Pb2HfSnO6 in Pmm2 was studied in TPSS (remark: doubtful: it includes the strain energy of another functional's geometry), where its ΔEf equals -2.1 eV atom⁻¹. In the lab, MnPtSn (F-43m) shows a saturation moment per atom of 1.14 μB (C1b). Within WC, half-Heusler MnPtSn in F-43m is found to have a magnetization M of 1.2 Bohr magnetons per atom. Experiment gives unstrained MnTiO3 (LiNbO3 structure (MnTiO3-II), R3c) a density of 4.68 g/cm³. Experiment gives unstrained MnTiO3 (R3c) a = 5.205, c = 13.7 Å. manganese titanate in R3c (-1.5% biaxial strain in the (0001) plane) was studied in GGA-PBEsol, where its unit-cell parameter a equals 5.040 Å, its c-axis lattice parameter equals 14.05 Å, its theoretical density equals 4.861 g/cm3, its average distance from each atom to its closest neighbor equals 1.913 Å, its smallest first-neighbour distance of manganese equals 2.033 Å and its maximum first-shell bond length around manganese equals 2.174 Å. In experiments on unstrained La2O2S (Ce2O2S type, P-3m1), a = 4.04, c = 6.89 Å. In experiments on unstrained La2O2S (P-3m1), the density is 5.77 g/cm³. hexagonal lanthanum oxysulfide (+1.2% biaxial strain in the (10-10) plane) was studied in GGA-PBEsol, where its c-axis lattice parameter equals 6.954 Å, its theoretical density equals 5.838 g/cm3, its average distance from each atom to its closest neighbor equals 2.519 Å, its smallest first-neighbour distance of sulfur equals 3.013 Å, its maximum first-shell bond length around sulfur equals 3.040 Å and its relative change in the (101̄0) interplanar spacing equals -1.062 %. Within GGA-PBE, rock salt magnesium selenide is found to have an atomic volume of 21 A^3/atom. YCuOSe in R3m was studied in MACE-MPA-0 (machine-learned potential), where its ΔEf equals -1.8 eV atom⁻¹. LiFeF3 in Cmc21 was studied in PBE+U, where its ΔEf equals -2.8 eV atom⁻¹. Mn₃Sn in P6₃/mmc (no spin) was studied in AM05, where its density of electronic states g(E) within roughly 0.2 eV on either side of the Fermi level equals 2.475 states/eV per atom and its energy difference ΔE with respect to the ferromagnetically initialised state equals 181.8 meV per Mn atom. Ni₄Mn₃Al in Im3̄m was studied in r2SCAN meta-GGA, where its ΔEf equals -0.4 eV atom⁻¹. Hf3Zr3N4O6 in Cm (+2.25% shear strain between [001] and [100]) was studied in r2SCAN meta-GGA, where its calculated Eg^dir equals 3.350 eV. When Li2Te (Fm-3m) is measured, the volume is 22.93 Å³/atom (diffraction). Within PET-OMat-S+D3(BJ) (machine-learned potential), antifluorite lithium telluride in Fm3̄m is found to have an atomic volume of 21 A^3/atom. ordered Ge₀.₁Si₀.₉ in I4̄ (-1.6% biaxial strain in the (001) plane) was studied in GGA-PBEsol, where its unit-cell parameter a equals 8.484 Å, its c-axis lattice parameter equals 5.521 Å, its theoretical density equals 2.720 g/cm3, its average distance from each atom to its closest neighbor equals 2.341 Å, its smallest first-neighbour distance of silicon equals 2.336 Å and its maximum first-shell bond length around silicon equals 2.380 Å. Within GGA-PBE, AgInCuSn in Pm is found to have a density of electronic states g(E) within roughly 0.2 eV on either side of the Fermi level of 0.366 states/eV per atom. Within MACE-MPA-0 (machine-learned potential), Hf2Nb3C5 in R-3m is found to have an elastic tensor component C44 of 206.3 GPa, a ν (Hill average) of 0.247, an isotropic aggregate VP of 7.543 km s⁻¹, a polycrystalline transverse sound velocity of 4.370 km s⁻¹ and an elastic Debye temperature θD of 634.1 K. VSiC₂ in P3m1 was studied in GGA-PBE (remark: doubtful), where its density of electronic states g(E) within roughly 0.2 eV on either side of the Fermi level equals 0.250 states/eV per atom. ordered Ge₀.₅Si₀.₅O₂ in P2₁/c was studied in DFT-LDA (remark: doubtful: it includes the strain energy of another functional's geometry), where its energy difference ΔE with respect to the Pmn21 ordered configuration equals -10.30 meV per atom. zirconium silicate in P321 was studied in revTPSS, where its electron effective mass m* equals 0.77 mₑ. ordered In₀.₇₅Ga₀.₂₅Se in I4̄2m was studied in MACE-MPA-0 (machine-learned potential) (remark: without LO-TO splitting), where its highest phonon wavenumber at q = 0 (without LO–TO splitting) equals 238 cm⁻¹. Within GGA-PBEsol, ordered Ga₀.₂₅Al₀.₇₅N in P4̄3m (-3% biaxial strain in the (001) plane, other dimensions held) is found to have an average distance from each atom to its closest neighbor of 1.864 Å, a smallest first-neighbour distance of aluminum of 1.857 Å and a maximum first-shell bond length around aluminum of 1.857 Å. BaAl2TiO6 in P4/mmm was studied in MACE-MPA-0 (machine-learned potential), where its lowest zone-center optical phonon frequency (negative if imaginary) equals -313.0 cm⁻¹. Within GGA-PBEsol, MnRu3 in P4/mmm (remark: doubtful) is found to have a calculated VBM–CBM gap of 0.0 eV. Within DFT-LDA, Ti₄CN₃ in Cmmm (+2% biaxial strain in the (001) plane) is found to have a density of electronic states g(E) within roughly 0.2 eV on either side of the Fermi level of 0.372 states/eV per atom, a total energy per atom referenced to zero strain of 14.72 meV per atom and a mean in-plane stress σ∥ (positive = tensile) of 12.43 GPa. NbSiC₂ in P3̄m1 was studied in rev-vdW-DF2, where its density of electronic states g(E) within roughly 0.2 eV on either side of the Fermi level equals 0.196 states/eV per atom. Measurements on AgO (P21/c) find a band gap of 1.1 eV (upper end of a quoted experimental range). Within HSE06 hybrid DFT, silver(II) oxide in P4₂/mmc is found to have a calculated VBM–CBM gap of 0.0 eV. Within GGA-PBE, LaNdBi2 in R-3m (+3% biaxial strain in the (0001) plane, other dimensions held) is found to have a magnetization M of 0.8 Bohr magnetons per atom. Na2Mn2F7 in Imm2 was studied in r2SCAN meta-GGA, where its maximum atom-resolved spin moment equals 4.430 μ_B. Experiment gives CoFe (Pm-3m) an ordered moment of 2.9 μB (for Fe, ordered alloy, neutron diffraction and magnetometer). CoFe in Pmm2 was studied in rSCAN, where its density of electronic states g(E) within roughly 0.2 eV on either side of the Fermi level equals 0.575 states/eV per atom, its degree of spin polarisation around EF equals -57.50 % and its maximum atom-resolved spin moment equals 2.893 μ_B. Within DFT-LDA, TiMoCN in P3m1 (+1% uniaxial strain along [0001], other dimensions held) is found to have a calculated VBM–CBM gap of 0.0 eV. Within MACE-MPA-0 (machine-learned potential), Cu4PAs in P4mm (remark: without LO-TO splitting) is found to have a highest phonon wavenumber at q = 0 (without LO–TO splitting) of 271 cm⁻¹. MgHfNb2 in Pmm2 (at 8 GPa) was studied in GGA-PBEsol, where its unit-cell parameter a equals 2.864 Å, its unit-cell edge length b equals 4.867 Å, its c-axis lattice parameter equals 5.160 Å, its theoretical density equals 8.972 g/cm3, its average distance from each atom to its closest neighbor equals 2.864 Å and its average distance from the Nb site to its 12 nearest neighbors equals 2.942 Å. Within MACE-MPA-0 (machine-learned potential), ordered Mg₀.₅Zn₀.₅SnO₂ in P4/nmm (remark: doubtful: it includes the strain energy of another functional's geometry) is found to have a ΔEf of -1.6 eV atom⁻¹. Within HSE06@PBE, Cs₂PbSnBr₆ in P4/mmm is found to have a calculated Eg^dir of 1.673 eV.